Simulation summary

Calculations on Na₃SbSeS₃ [#161] with DD-r²SCANH with spin-orbit coupling yield a calculated band gap of 3.5 eV.
Calculations on LaBi₃Sn₃Se₃S₉ [#161] with r2SCAN meta-GGA yield a calculated band gap of 1.8 eV.
Calculations on CdInSbTe [#160] with HSE06 hybrid DFT yield a calculated band gap of 0.8 eV.
With r²SCAN0, we obtain for Cs₂GeO₃ [#63] a calculated band gap of 5.8 eV.
With HSE06 hybrid DFT, we obtain for ZrGeO₄ [#65] a calculated band gap of 3.1 eV.
With HSE06 hybrid DFT, we obtain for RhSbO4 [Cmmm] a calculated band gap of 1.0 eV.
Calculations on AgNpO₄ [#14] with HSE06 hybrid DFT yield a calculated band gap of 2.5 eV.
With HSE06 hybrid DFT, we obtain for Cu2Mg5Cd3I18 [P321] a calculated band gap of 2.5 eV.
With HSE06 hybrid DFT, we obtain for SnTe3O8 [Ia-3] a calculated band gap of 4.7 eV.
With HSE06 hybrid DFT, we obtain for Sr₄Dy₂NiAl₂O₁₁ [#71] (remark: 4f levels left out) a calculated band gap of 3.9 eV.
With r²SCAN+rVV10, we obtain for As₂TeS₂ [#5] a calculated band gap of 1.2 eV.
Experiment gives BP (phase not stated) a band gap of 2.1 eV (indirect, approximate). Calculations on wurtzite BP [#186] with GW (G0W0@r²SCAN) yield a calculated band gap of 1.9 eV.
Calculations on Ga₂Se₅ [#5] with HSE06 hybrid DFT yield a calculated band gap of 2.3 eV.
Calculations on Ni(ClO₃)₂ [#14] with r²SCAN+U yield a calculated band gap of 4.2 eV.
With r2SCAN meta-GGA, we obtain for CaPd₃O₆ [#65] a calculated band gap of 0.3 eV.
Calculations on Se₈S [#5] with HSE06 hybrid DFT yield a calculated band gap of 2.0 eV.
Calculations on LiNbTcBi [#216] with HSE06 hybrid DFT yield a calculated band gap of 0.7 eV.
Calculations on NaRuO₂ [#12] with SCAN yield a calculated band gap of 0.0 eV.
With HSE06 hybrid DFT, we obtain for Mg4B6O13 [I-43m] a calculated band gap of 6.7 eV.
With HSE06 hybrid DFT, we obtain for YZrCoNiSb₂ [#160] a calculated band gap of 1.0 eV.
Calculations on ScSnSe₃ [#148] with r²SCAN+rVV10 yield a calculated band gap of 0.4 eV.
Calculations on Mg₈Ni₃Mn₂O₁₃ [#1] with r²SCAN+U yield a calculated band gap of 2.7 eV.
Calculations on GaSn2Ge2 [I41/amd] with r²SCAN+rVV10 yield a calculated band gap of 0.0 eV.
Calculations on Cs3CuO3 [P-1] with r²SCAN+U yield a calculated band gap of 1.3 eV.
With r²SCAN+rVV10, we obtain for InGa3S4 [Pnma] a calculated band gap of 2.0 eV.
With HSE06 hybrid DFT, we obtain for LiGa6Si [Imma] a calculated band gap of 0.9 eV.
With HSE06 hybrid DFT, we obtain for RbK2InAs2 [Cmce] a calculated band gap of 1.1 eV.
Calculations on BeB₂S₄ [#82] with HSE06 hybrid DFT yield a calculated band gap of 3.3 eV.
In the lab, Li2O2 (P63/mmc) shows an optical gap of 3.0 eV (powder, 295 K, UV/Vis diffuse reflectance). With TASK, we obtain for hexagonal Li₂O₂ a calculated band gap of 3.4 eV.
With r2SCAN meta-GGA, we obtain for Y3N2 [Pnma] a calculated band gap of 0.0 eV.
With HSE06 hybrid DFT, we obtain for CO2-III [Cmce] a calculated band gap of 8.3 eV.
With HSE06 hybrid DFT, we obtain for half-Heusler ZrCoAs a calculated band gap of 1.9 eV.